| compound | symmetry | case | functional | result | lab value |
|---|---|---|---|---|---|
| rock-salt CdO | - | - | r²SCAN | formation energy -1.26 eV/atom | formation enthalpy = -61 kcal/mol (NaCl structure) |
| NaSCN | Pnma | - | r²SCAN | formation energy -0.45 eV/atom | formation enthalpy = -41.73 kcal/mol (thiocyanate, 298 K) |
| Ga(NH3)H3 | R3m | - | r2SCAN+rVV10 | density 1.95 g/cm³; energy above competing phases 9 meV/atom; cohesive energy 2.91 eV/atom | - |
| Ca2La2O(BO3)2F2 | P-62m | - | HSE06 | calculated band gap 7.03 eV | - |
| CsAgBr2 | Cmcm | - | optB86b-vdW | density 5.01 g/cm³; energy above competing phases -7 meV/atom | - |
| SmSF | P4/nmm | - | the free ion's multiplets | free f ion's effective moment at 300 K 1.6 μB | - |
| Sr2Al2SnSi | Imm2 | - | r²SCAN | net magnetic moment 0.00 μB/atom | - |
| KPd3Bi4 | P-3m1 | - | phonons alone in PBEsol, at 300 K | mean free path of electrons at 300 K 6.2 nm | - |
| ferroelectric LiTaO3 | R3c | - | r²SCAN | highest zone-centre line's slope with pressure 3.15 cm⁻¹ per GPa; highest zone-centre line's Grüneisen parameter 0.46; highest Raman-active line's slope with pressure 4.25 cm⁻¹ per GPa; least Grüneisen parameter of a zone-centre line above 50 cm⁻¹ 0.46; bulk modulus under hydrostatic pressure 133 GPa | - |
| Li2PdPb | F-43m | - | anisotropic Eliashberg theory in PBEsol | superconducting temperature by anisotropic Eliashberg theory 0.5 K | - |
| BaSr2 | I4/mmm | - | r²SCAN | density 2.93 g/cm³; cohesive energy 1.86 eV/atom | - |
| Y2SiCl2 | P-3m1 | - | r2SCAN+rVV10 | net magnetic moment 0.00 μB/atom | - |
| Cd3I5Br | Pmmn | - | r2SCAN+rVV10 | formation energy -0.69 eV/atom | - |
| ScIr3B | Pm-3m | - | r²SCAN | depth of absorption at 30.4 nm by TDDFT 10.8 nm; depth of absorption at 58.4 nm by TDDFT 5.5 nm; reflectance at 30.4 nm by TDDFT 2.69 %; reflectance at 58.4 nm by TDDFT 23.9 % | - |
| GeBrCl | Pc | - | optB86b-vdW | volume 28.0 Å³/atom | - |
| ScGa3O6 | R3 | - | r²SCAN | formation energy -2.48 eV/atom | - |
| HfZrBCl2 | P3m1 | - | r2SCAN+rVV10, from the optical spectrum | plasma energy of the free electrons 3.90 eV | - |
| AgSeS | P2/m | - | r²SCAN | net magnetic moment 0.00 μB/atom | - |
| Ra3Ba | Pm-3m | - | GGA-PBE | formation energy 0.01 eV/atom | - |
| Rb2Mg4P3 | P-3m1 | - | r²SCAN | net magnetic moment 0.00 μB/atom | - |
| LiSi2As3 | Cmc2_1 | - | G0W0@r2SCAN | least direct gap by G0W0 from r2SCAN 2.26 eV; excess of the least direct gap over the band gap by G0W0 from r2SCAN 0.32 eV | - |
| Sr(SCN)2 | Pnnm | - | GGA-PBEsol | volume 20.1 Å³/atom | Sr(SCN)2 (C2/c): volume = 19.12 Å³/atom (diffraction) |
| LaAuGa | I4_1md | - | r²SCAN | net magnetic moment 0.00 μB/atom | - |
| Na2CdGeO4 | Pc | - | r²SCAN | hole mass in the heaviest direction 18.13 mₑ; holes' distance to the next band at their edge 0.17 eV; electrons' least distance to the next band, among the states near their edge 2.89 eV; holes' least distance to the next band, among the states near their edge 0.00 eV | - |
| In2Se3 | C2/m | - | r²SCAN | volume 28.8 Å³/atom | In2Se3 (R-3m): volume = 27.85 Å³/atom (diffraction) |
| La3CoN | Pnma | - | r²SCAN | volume 23.6 Å³/atom | - |
| LiPSe3 | C2/m | - | r²SCAN | electronic permittivity 6.81; lowest optical vibration at Γ -16 cm⁻¹; highest vibration at Γ, with the longitudinal shift 497 cm⁻¹ | - |
| PdAu2O4 | Cmmm | - | r²SCAN | highest zone-centre line's slope with pressure 1.37 cm⁻¹ per GPa; highest zone-centre line's Grüneisen parameter 0.09; highest Raman-active line's slope with pressure 1.20 cm⁻¹ per GPa; least Grüneisen parameter of a zone-centre line above 50 cm⁻¹ -0.04; bulk modulus under hydrostatic pressure 42 GPa; highest vibration at Γ, without the longitudinal shift 666 cm⁻¹ | - |
| IrI4F2 | I4/mmm | - | r2SCAN, for the best-conducting or the mean polarisation | energy of the lowest plasmon for the best-conducting or the mean polarisation 4.41 eV | - |
| Li2Sn5 | P4/mbm | compare: mixture | RPBE | volume in RPBE 24.97 Å³ per atom; formation energy in RPBE -0.149 eV per atom | volume = 23.56 Å³/atom (diffraction) |
| Ti2Mo | P6/mmm | - | r²SCAN | largest atomic moment 0.49 μB; magnetisation 0.00 T; size of the spin polarisation at Fermi level 0.0 %; lead of parallel spins over the best other order -24.8 meV per magnetic atom | - |
| RbH | P6_3/mmc | - | GW (G0W0@r2SCAN) | calculated band gap 5.70 eV | RbH (Fm-3m): band gap = 4.91 eV (powder, optical transmission) |